- BaCaYAlPo₅ in Cmc2₁, point defect Hᵢ: r2SCAN, against HSE06's band edges defect's donor level, below the conduction-band bottom 0.79 eV, defect's acceptor level, above the valence-band top 0.63 eV, defect's deepest level, from the nearer band edge 0.63 eV, formation energy of interstitial H⁺ at the valence-band top, from H2 gas 0.95 eV
- CsNa3U4Mo2O20 in P-1, (001) surface: r2SCAN+rVV10 semilocal electron affinity 4.55 eV, semilocal ionisation energy 6.71 eV
- alpha-PbO2-type tin dioxide in Pbcn: hybrid DFT (HSE06) calculated band gap 3.21 eV; vs observed: SnO2 (Pbcn): band gap = 3.74 eV (film, optical transmission)
- Nb3B3C in Cmcm: DFT (r2SCAN) magnetic moment 0.00 μB per atom
- BaRh₂Ge₂ in I4/mmm: DFT (PBE) volume 21.6 Å³ per atom
- SrPd2Ge2 in I4/mmm: r2SCAN+rVV10 magnetic moment 0.00 μB per atom
- 4H-tin disulfide: r2SCAN+rVV10 formation energy -0.52 eV per atom; vs observed: SnS2 (berndtite, P-3m1): formation enthalpy = -40 kcal/mol
- Ga2ZrTeO8 in P2: hybrid DFT (HSE06) calculated band gap 3.87 eV